Simulation summary

a (111)-oriented AuCu3-type ScIn3 surface was studied in r²SCAN (remark: on (111), N next to Sc, H to In and Sc), where its NH3 dissociation barrier relative to the adsorbed molecule at the r2SCAN level equals 1.43 eV, its energy barrier for dissociating gaseous NH3 on the surface (r²SCAN) equals 0.49 eV and its r2SCAN TS energy for NH3 dissociation relative to the gas-phase molecule and clean surface equals 0.492 eV.
Within r2SCAN, against HSE06's band edges, Co on Ge's site in Ge3Si13 (P1) is found to have a defect donor level below the conduction band edge of 0.75 eV, an acceptor ionization energy of 0.67 eV and a deepest defect transition level, from the nearer of the VBM and CBM of 0.43 eV.
Within r2SCAN+rVV10, U2C2Se (C2/c) is found to have a rigidity modulus of 64 GPa and an E of 156 GPa.
KAlTe2 (C2/c) was studied in r2SCAN+rVV10, where its mean atomic volume equals 35.1 Å³ per atom.
The Mn_i defect in HgGa4Sb4Te (R3m, No. 160) was studied in the study of a defect (r2SCAN, against HSE06's band edges), where its interstitial E_f at EF = Eg/2 (elemental chemical potential) equals 0.41 eV.
Cd5SeS4 (Cmc21) was studied in r2SCAN+rVV10, where its mean atomic volume equals 25.7 Å³ per atom.
BaSrTi2O6 (P4/mmm, No. 123) was studied in HSE, where its computed minimum direct energy gap equals 3.52 eV. When BaSrTi2O6 (alloy, Pm-3m) is measured, the smallest direct gap is 3.96 eV (film, optical transmittance).
Within r²SCAN, the Co_i defect in rutile TiO2 (P42/mnm, No. 136) is found to have a change in cell volume induced by one extra cobalt atom of 8.6 Å3 and a net cell magnetic moment change ΔM for one added Co atom of 2.01 μ_B.
Within r2SCAN+rVV10, a (031)-oriented TiMoTc surface (Cmcm, No. 63) is found to have a work function Φ of 3.77 eV.
Pd8Au2Tl (C2/m) was studied in r²SCAN, where its net magnetic moment μ equals 0.00 Bohr magnetons per atom.
Within r²SCAN, CuAlTeSe (Cc, No. 9) is found to have a computed minimum direct energy gap of 1.51 eV.
ordered Sc2Se0.5S2.5 (C2/m, No. 12) was studied in G0W0@r2SCAN (with r2SCAN's spin-orbit coupling added), where its computed smallest direct gap from G0W0 with spin-orbit coupling equals 1.49 eV and its computed Eg,dir − Eg (G0W0+SOC) equals 0.00 eV.
Within r²SCAN, Ge7CF32 (I-43m, No. 217) is found to have a computed energy gap of 6.51 eV.
Within r²SCAN, the V_La^{×} defect in La3Pd4Ge4 (Immm, No. 71) is found to have a change in net magnetic moment per vacancy of 0.00 μ_B.
Sr24BiSb7(BO3)8 (P-3m1, No. 164) was studied in r2SCANh, where its net magnetic moment μ equals 0.00 Bohr magnetons per atom.
Within r²SCAN, the (116) surface of SnGe2Si (I-42d) (remark: may be polar) is found to have a surface energy of 1.08 J/m^2.